DFT results

We ran LDA on anti-CdCl2-type caesium oxide (under biaxial strain of +3% in the (0001) plane) and found that its average electronic part of the relative permittivity is 4.621, its directionally averaged long-wavelength refractive index is 2.150 and its lowest zone-centre optic mode frequency (negative when imaginary) is 54.21 cm^-1.
We ran WC on AlGaPAs in P3m1 (under biaxial strain of +1.5% in the (0001) plane) and found that its hole eff. mass (directional harmonic avg.) is 0.195 m_e, its strain-induced change in total energy is 5.295 meV atom⁻¹ and its average of the two in-plane principal stresses (tension taken as positive) is 2.523 GPa.
We ran HSE06 on SnAg2SiTe4 in P1 (+4.5% strain along the [010] axis, no transverse cell relaxation) and found that its calculated band gap is 0.58 eV.
When NbHf2B6 in P6/mmm is calculated with PBEsol, the bulk modulus K is 277 GPa.
When La2YbO4I in P4/mmm (under biaxial strain of +1% in the (001) plane) is calculated with HSE06, the atomic volume is 19.7 Å³/atom.
We ran r2SCAN on Hf4Mn in I4/m and found that its theoretical density is 12.97 g/cc, its mean nearest-neighbour distance is 2.715 angstrom, its unit-cell parameter a is 7.806 angstrom, its c is 3.230 angstrom and its average of the 14 shortest interatomic distances from the Hf site is 3.179 angstrom.
When CuV2 in Fmmm (+2.4% biaxial strain parallel to (001), zero out-of-plane strain) is calculated with TPSS, the mean Fermi speed is 3.229 10⁵ m/s.
When CrRbS2O8 in P-3 (shear strain of +3.6% between the [0001] and [1-100] directions) is calculated with PBEsol+SOC, the magnetization M is 0.25 μB per atom. As measured, unstrained CrRbS2O8 (P-3) has a saturation moment per atom of 0.25 μB (powder, 1.8 K, magnetisation against field).
When AuNaRb2H6 in I4/mmm is calculated with PBEsol, the bulk modulus K is 14 GPa.
When Cr2Nb2TaN5 in Imm2 (at 15 GPa) is calculated with r2SCAN, the calculated band gap is 0.00 eV.
When C8H24Cl2AgN4O8 in P-1 is calculated with PBEsol (remark: doubtful: the cells may be in different spin or electronic states, so their differences needn't come from the stated change), the calculated band gap is 0.00 eV.
When Ni3Pd3Co4 in P3m1 (+2% axial strain in the [11-20] direction) is calculated with PBEsol, the unit-cell parameter a is 2.581 angstrom, the c is 20.46 angstrom, the theoretical density is 10.15 g/cc, the mean nearest-neighbour distance is 2.466 angstrom, the shortest Co nearest-neighbour distance is 2.399 angstrom and the distance from cobalt to the furthest atom in its first coordination sphere is 2.633 angstrom.